First-principles data

SevenNet-0 (machine-learned potential) run on SeO2 (space group P41212) finished: atomic volume = 16 Å^3/atom; vs measured: SeO2 (P42/mbc): volume = 14.65 Å³/atom (173 K, diffraction)
r2SCAN run on HNiS2 (space group Cmcm), on the lattice of HFeS2 finished: average DOS within approximately ±0.2 eV of the Fermi level = 0.371 states/eV per atom